Computed values

Formula	Symmetry	System	measured	Theory	Remark	Calculated lowest direct bandgap [eV]
ilmenite-type MgGeO3	R-3	(10-11) surface, 4.1 Å film	bulk MgGeO3 (Pbca): optical gap 5.68 eV (polycrystal, 295 K, diffuse reflectance)	GW (G₀W₀@r2SCAN)	-	6.069
Cs₂TlSb	P2₁/m	(010)-oriented surface, 4.7 Å thick	-	DFT (LDA)	-	1.215
NaLi2Sb	Fm-3m	(110) surface, 16.7 Å film	-	HISS+SOC	-	1.412
In₂Al₃P₂As₃	C2	-	-	DFT-HSE06	-	2.187
La2NSeF	C2/m	-	-	r2SCAN+SOC	-	2.669
BaCu₂HfSe₄	I222	-	-	DFT-HSE06	-	2.322
Ga₂Al₃P₃Sb₂	Imm2	(010)-oriented surface, 10.1 Å thick	-	HSEsol	-	1.369
Cs₂PdSb₂	Cmcm	(010)-oriented surface, 22.6 Å thick	-	HLE17	-	1.255
cobalt phosphosulphide (CoPS)	Pmn2₁	-	-	r2SCAN+rVV10	-	1.091
HgZnSe2	Cm	(010) surface, 4.1 Å film	-	DFT-PBEsol	-	1.607
Sn₃Ge₂S₂Se₈	Cm	2D sheet, 1 monolayer	-	HSE06+D3	-	1.148
BaCaC₂O₆	P2₁/m	(010)-oriented surface, 5.2 Å thick	-	r2SCAN+D3(BJ)-ATM	-	4.662
AsSeCl	P6₃mc	2D sheet, 2 ML	-	r2SCAN+D3(BJ)	-	1.041
La₆PAs₅	C2/m	-	-	DFT-HSE06	doubtful: the gap is so narrow that the bands may be crossed or inverted	0.512
diniobium trioxide (Nb₂O₃)	R3̄	(0001)-oriented surface, 9.6 Å thick	-	DFT-r2SCAN	-	0.470
CdSiN2	I-42d	(110) surface, 10.1 Å film	-	DFT-r2SCAN	-	1.891
HgTeCl	P1̄	2D sheet, 1 monolayer	-	r2SCAN+D3(BJ)	-	1.613
CdSnSb₂	-	(110)-oriented slab, ~14 Å thick, outermost Sb replaced by Bi	-	DFT-r2SCAN	-	0.656
CdHgS₂	I4̄2d	(110)-oriented surface, 4.1 Å thick	-	DFT-HSE06	-	2.498
P	P-3m1	sheet, 1 layer	P (black phosphorus, 3 layers, Cmce): optical gap 0.84 eV (few layers, 3 layers, 300 K, photoluminescence)	HSEsol	-	2.964
CaAlSiH	P3m1	(112̄0)-oriented surface, 6.2 Å thick	-	DFT-HSE06	-	1.248
silicon monotelluride (SiTe)	C2	2D sheet, 3 ML	-	HSEsol	-	1.103
Cd2SSe	I-42d	-	-	DFT-r2SCAN	-	1.260
SnN₂	Pa3̄	-	-	HSE12s	-	2.866
Cu₂InAlTe₄	I4̄	(100)-oriented surface, 6.1 Å thick	-	DFT-HSE06	-	1.541
gallium monophosphide (GaP)	P4₂/mnm	(100)-oriented surface, 13.3 Å thick	bulk GaP (zincblende, F-43m): smallest direct gap 2.78 eV (300 K)	DFT-HSE06	-	2.263
BaCdAsF	P4/nmm	(100)-oriented surface, 10.9 Å thick	-	DFT-HSE06	-	1.619
Al₃PAs₂	Imm2	(010)-oriented surface, 11.9 Å thick	-	WC	-	1.498
LaTl₅Te₄	C2/m	(110)-oriented surface, 8.9 Å thick	-	DFT-HSE06	-	1.798
InSeO3F	P21/m	(010) surface, 10.2 Å film	-	r2SCAN+rVV10	-	3.988
zinc tetracyanidoborate (ZnB₂C₈N₈)	P3̄m1	-	-	HSE06+D3	-	7.571
ZrSnO₄	C2/c	(001)-oriented surface, 7.6 Å thick	-	DFT-r2SCAN	-	3.117